{"formula": "iron copper germanide Fe47CuGe16", "sg": "I4/mmm", "xc": "r2SCAN", "volume per atom [Å³/atom]": 12.3}
{"formula": "Sm3RuGa3", "sg": "Cmcm", "xc": "r2SCAN+rVV10", "volume per atom [Å³/atom]": 22.1}
{"formula": "scandium titanium nitride Sc30Ti6N37", "sg": "P1", "case": "spin-unpolarized", "xc": "r2SCAN", "volume per atom [Å³/atom]": 11.0}
{"formula": "rock-salt CaO", "sg": "Fm-3m", "xc": "r2SCAN", "volume per atom [Å³/atom]": 13.8, "expt.": "volume = 13.94 Å³/atom (298 K, diffraction)"}